Compound  Symmetry  System  Functional  Remark  Result  measured
La₁₀OSe₁₄  #142  -  r²SCAN0  -  volume 26.9 Å³/atom  volume = 26.52 Å³/atom (153 K, diffraction)
CdSb-type ZnAs  -  -  RPBE  -  lattice constant a 5.816 Å; lattice constant b 7.408 Å; lattice constant c 7.735 Å  a = 5.661, b = 7.277, c = 7.56 Å (100 K, diffraction, on the paper's own axes)
pyrope (Mg₃Al₂Si₃O₁₂)  -  -  r²SCAN+D4  -  highest phonon at Γ with LO-TO splitting 1075 cm⁻¹  -
cubic Fe₃O₄  -  -  vdW-DF-cx  -  energy of formation -1.35 eV/atom  formation enthalpy = -1117.1 kJ/mol (magnetite, 298 K)
NaCl-type KI  -  -  r²SCAN+D3  -  elastic constant C33 34.9 GPa; elastic constant C44 3.9 GPa; elastic constant C66 3.9 GPa  C44 = 3.64 GPa (ultrasonic pulse technique)
diamond cubic Si  Fd-3m  -  vdW-DF3-opt2  -  TO phonon at Γ 507 cm⁻¹; LO phonon at Γ 507 cm⁻¹  zone-centre TO phonon = 517 cm⁻¹ (diamond, 300 K, TO and LO degenerate), zone-centre LO phonon = 521 cm⁻¹ (diamond, 298 K, Raman scattering)
wurtzite BeO  -  on the r2SCAN structure  r²SCAN with independent particles and HSE06's gap, at long wavelengths  -  refractive index 1.68; birefringence 0.0130  refractive index = 1.73, size of the birefringence = 0.014 (single crystal)
tetragonal BiOI  P4/nmm  -  DFT (r2SCAN)  the highest of several in any direction  LO phonon at Γ 492 cm⁻¹  -
Ba₂GdInSe₅  #36  -  r²SCAN+rVV10  -  volume 29.9 Å³/atom  volume = 29.57 Å³/atom (153 K, diffraction)
C15 CaAl₂  -  -  SCAN  -  isotropic shear modulus 42.9 GPa; isotropic Young's modulus 104 GPa; isotropic Poisson's ratio 0.213; elastic constant C11 122 GPa; elastic constant C12 29.5 GPa; elastic constant C13 29.5 GPa  Young's modulus = 85.5 GPa (nanoindentation), C11 = 97 GPa
Pb₅(PO₄)₃Cl  #176  -  PBE+D3  -  energy of formation -1.92 eV/atom  -
BaNd2Ti3O10  P21/m  -  revPBE+D3  -  energy of formation -3.19 eV/atom  -
perovskite SrGeO₃  -  -  LAK  -  energy of formation -2.41 eV/atom  -
rutile-type NiF₂  -  -  HSE06+D3  D3 may have made this false  spin moment of Ni 1.76 μB  ordered moment = 1.99 μB (for Ni, at a low temperature)
La₄Ni₃O₁₀  #64  -  HSEsol  -  calculated band gap 0.00 eV  -
Pb3O4  P42/mbc  -  optB88-vdW  -  energy of formation -1.18 eV/atom  formation enthalpy = -734.7 kJ/mol (tetragonal, 298 K)